SnSb (P6$_{3}$/mmc, hexagonal) was studied in PET-OMAD-S (machine-learned potential), where its average volume per atom equals 28.5 Å³ per atom. Experimentally, SnSb (Fm-3m) has a volume of 28.79 Å³/atom (diffraction).

Fe$_{2}$CoNi (P2/m, monoclinic) was studied in GGA-PBEsol, where its average volume per atom equals 10.8 Å³ per atom.

In$_{3}$ClBr$_{2}$ (P-6m2, hexagonal) was studied in GGA-PBEsol, where its formation energy from the elements equals -0.69 eV/atom.

SbAlPAs (P3m1, trigonal) was studied in GGA-PBE (remark: doubtful: it includes the strain energy of another functional's geometry), where its formation energy from the elements equals -0.11 eV/atom.

K2TaVO6 (P4/mmm) (on the lattice of K2TaNbO6) was studied in HSE03, where its theoretical E$_{g}$ equals 0.67 eV.

Within SevenNet-0 (machine-learned potential), NbMoN$_{2}$ (P-6m2, hexagonal) is found to have a K$_{0}$ of 306 GPa.

Within MACE-MPA-0 (machine-learned potential), corundum-type Ti$_{2}$O$_{3}$ ((10-10) in-plane biaxial strain of +0.5%) is found to have an E$_{strained}$ − E$_{unstrained}$ of 0.335 meV per atom and an average of the two in-plane principal stresses (tension taken as positive) of 1.030 GPa.

GaAlNSb (R3m, rhombohedral) (at 4 gigapascals) was studied in r²SCAN+D4 (remark: doubtful: the k-mesh, or the interpolation on it, may be too coarse), where its electronic DOS in a window of about ±0.2 eV centered on the Fermi energy equals 0.228 states/eV per atom and its ⟨v$_{F}$⟩ equals 9.394 10⁵ m/s.

Rb$_{3}$NbO$_{8}$ (I-42m, tetragonal) ((100) in-plane biaxial strain of -1%) was studied in revTPSS (remark: doubtful), where its harmonic average of the effective mass of holes over crystal directions equals 4.293 mₑ.

Within RPBE, TiVSi$_{2}$ (Cmmm, orthorhombic) (at 8 gigapascals) is found to have a total DOS at the Fermi energy of 0.647 states/eV per atom.

Within r²SCAN+rVV10, SiC (P-6m2, hexagonal) ((0001) in-plane biaxial strain of +3.6%) (remark: doubtful) is found to have a harmonic average of the effective mass of holes over crystal directions of 0.730 mₑ. In experiments on unstrained SiC (phase not stated), the hole mass is 1 m_e (mean value).

MnFe3 (Pm-3m) (+1.5% biaxial strain in the (001) plane) was studied in GGA-PBEsol (remark: doubtful), where its average volume per atom equals 10.1 Å³ per atom.

Within GGA-PBEsol, rhombohedral CdTiO$_{3}$ ((0001) in-plane biaxial strain of +2%) is found to have a lowest zone-centre optic mode frequency (negative when imaginary) of 110.2 1/cm, a ⟨ε$_{∞}$⟩ of 5.833, an isotropically averaged refractive index n(λ → ∞) of 2.415 and a linear birefringence (e-ray index minus o-ray index) of -0.212.

Within GGA-PBE, rutile PtO$_{2}$ is found to have an electronic DOS in a window of about ±0.2 eV centered on the Fermi energy of 0.474 states/eV per atom.

Within WC, MgCdSSe (P3m1, trigonal) is found to have a theoretical minimum vertical band gap of 1.575 eV.

A 2D form of MoSe$_{2}$ was studied in rev-vdW-DF2, where its ionization potential equals 5.44 eV.